Simulation summary

According to SevenNet-l3i5 (machine-learned potential), tetragonal HfZrNbSb [I4/mmm] has an elastic constant C44 of 13.42 GPa, a Poisson's ratio (Hill average) of 0.439, a longitudinal speed of sound in a polycrystal of 3.776 km/s, a transverse speed of sound in a polycrystal of 1.243 km/s and an elastic Debye temperature of 151.5 K.

At the rVV10 level, triclinic C20H20F6O4PS12 [P-1] (-1.5% [010] uniaxial strain) shows a volume of 12 Å³/atom. In the lab, unstrained C20H20F6O4PS12 (P-1) shows a volume of 12.20 Å³/atom (293 K, diffraction).

According to PET-OMat-S (machine-learned potential), InAl2P3 [C2/m] (at 0.5 GPa) has a volume of 23 Å³/atom.

At the PBEsol level, cubic PdAuSn [F-43m] shows a volume of 21 Å³/atom.

According to HSE06, rhombohedral Co4NiVS8 [R3m] (+3% biaxial strain in (0001), no Poisson relaxation) (remark: doubtful) has a largest spin moment on one atom of 2.503 μB.

According to PET-OMat-S+D3(BJ) (machine-learned potential), monoclinic C3H6N8O [P2_1/c] (4 GPa) (remark: without LO-TO splitting) has a top optical phonon of 3361 cm-1.

According to PBEsol, rhombohedral Ti2W2C3 [R-3m] (remark: doubtful: the cell is unstable against strain in DFT) has an elastic constant C11 of 468.8 GPa, an elastic constant C12 of 179.3 GPa, an elastic constant C13 of 131.1 GPa, an elastic constant C33 of 360.9 GPa and an elastic constant C44 of -44.27 GPa.

According to HSE06, tetragonal GeTe2 [I4/mcm] has a density of states within about 0.2 eV of the Fermi level of 0.116 states/eV per atom.